How well do first-principles methods describe GdCuOSe (P4/nmm)?

Lattice constant a
- expt.: 3.921 Å
- expt.: 3.919 Å (powder X-ray diffraction)
- calculated, DFT-PBEsol: 3.876 Å

Lattice constant c
- expt.: 8.723 Å (powder X-ray diffraction)
- expt.: 8.743 Å
- calculated, DFT-PBEsol: 8.569 Å